Computed values

formula	symmetry	case	method	remark	result	experiment
CdMgAsCl	P3m1	-	hybrid DFT (HSE06)	-	calculated minimum direct band gap 0.356 eV	-
LiZnPO4	I-4	-1% uniaxial strain along [001]	DFT (PBE)	-	calculated energy gap 4.3 eV	-
Ga2InAs3	P3m1	-	DFT (r2SCAN)	-	Hill shear modulus 38.16 GPa; Young's modulus (Voigt–Reuss–Hill average) 95.77 GPa; C11 118.6 GPa; C12 39.69 GPa; C13 32.99 GPa	-
BiSbTe3	R3m	(0001)-plane biaxial strain: -1.5%	hybrid DFT (HSE06)	-	calculated minimum direct band gap 0.396 eV	-
TiZrBa2O6	Pmm2	initial symmetry Pm	MACE-MPA-0+D3(BJ) (machine-learned potential)	-	ΔE (vs. Pmm2 phase) 0.00 meV/atom	-
SiC7	P-43m	(001)-plane biaxial strain: +2.4%	GFN1-xTB (tight binding)	without LO-TO splitting	ω_max(Γ) 1186 cm⁻¹	-
CuPtV2Sc2	P4/mmm	-	DFT (PBEsol)	-	E_f -0.1 eV/atom	-
AgNaH2O2	Pma2	(010)-plane biaxial strain: +1.2%	DFT (PBEsol)	-	distance from O to its farthest first-shell neighbor 0.989 angstrom; relative change in the (010) interplanar spacing -0.830 %	-
NbSiC2	P63mc	-	PET-OMAD-S (machine-learned potential)	-	compression modulus 195 GPa	-
VGaS2Se2	P-4m2	-	PBE+D3(BJ)	-	magnetization M 0.2 Bohr magnetons per atom	-
Pb2Ir3La	P6/mmm	-	PET-MAD-S 1.6 (machine-learned potential)	-	compression modulus 144 GPa	-
WTe2	-	sheet, uniaxially strained by +3% along a shortest lattice vector, transverse dimensions unchanged	DFT (PBE)	-	average electron effective mass 0.29 m_e	-
CrCuO2	C2/m	+1.6% [001] uniaxial strain	DFT (PBEsol)	doubtful	directionally averaged hole effective mass (harmonic mean) 2.625 m_e	-
4H-SiC	P63mc	started as P63mc	r2SCAN+D4	-	ΔE (vs. R3m phase) -0.53 meV/atom	-
Co2P	Fm-3m	-	DFT (PBEsol)	-	C44 96.52 GPa; polycrystalline Poisson's ratio ν (Hill average) 0.291; longitudinal wave velocity of the polycrystalline aggregate 7.391 km s⁻¹; polycrystalline shear wave velocity 4.011 km s⁻¹; Debye temperature from elastic constants 598.6 K	-
AlInSe3	P63/mmc	with the lattice vectors of InAlS3	DFT (PBE)	-	Hill shear modulus 15.86 GPa; Young's modulus (Voigt–Reuss–Hill average) 45.62 GPa; C11 139.2 GPa; C12 137.5 GPa; C13 81.78 GPa	-
orthorhombic PtSi	Pnma	+1% [001] uniaxial strain	DFT (PBEsol)	-	electronic density of states near the Fermi level (within about 0.2 eV) 0.241 states/eV per atom; strain-induced change in total energy 0.971 meV/atom; axial stress under uniaxial loading (tensile positive) 1.951 GPa	-
InSeBr	Pnma	-	MS2	doubtful: it includes the strain energy of another functional's geometry	E_f -0.7 eV/atom	-
Li2GeTeO6	R3	-	LAK	-	calculated energy gap 2.8 eV	band gap 4.65 eV (powder, diffuse reflectance)
MgCaSi	Pnma	+2.4% [001] uniaxial strain	DFT (r2SCAN)	-	volume 23 Å^3/atom	unstrained MgCaSi (Pnma): volume 22.68 Å³/atom (100 K, diffraction)
Ti2ZrBa3O9	P4mm	+1% [100] uniaxial strain	DFT (PBEsol)	-	c 12.12 angstrom; ρ 6.114 g/cm3; average nearest-neighbor distance 2.153 angstrom; shortest bond length from O to its first coordination sphere 1.883 angstrom; distance from O to its farthest first-shell neighbor 2.079 angstrom; average lateral strain -0.303 %	-
Mo	-	-	EAM (force field)	-	Hill shear modulus 123.7 GPa; Young's modulus (Voigt–Reuss–Hill average) 320.4 GPa; C11 449.4 GPa; C12 167.1 GPa; C44 113.2 GPa	shear modulus 116 GPa (bcc), Young's modulus 320 GPa (fiber), C11 463.7 GPa (bcc, 298 K), C12 176 GPa (bcc, single crystal, 298 K), C44 109 GPa (bcc, single crystal)
Rb2Se3	Cmc21	-	DFT (PBEsol)	-	directionally averaged hole effective mass (harmonic mean) 1.335 m_e	-
ordered Sn0.125Si0.875	P3m1	(0001)-plane biaxial strain: -1%	DFT (PBEsol)	-	electronic density of states near the Fermi level (within about 0.2 eV) 0.112 states/eV per atom; strain-induced change in total energy 2.690 meV/atom; mean in-plane normal stress in the tension-positive convention -1.933 GPa	-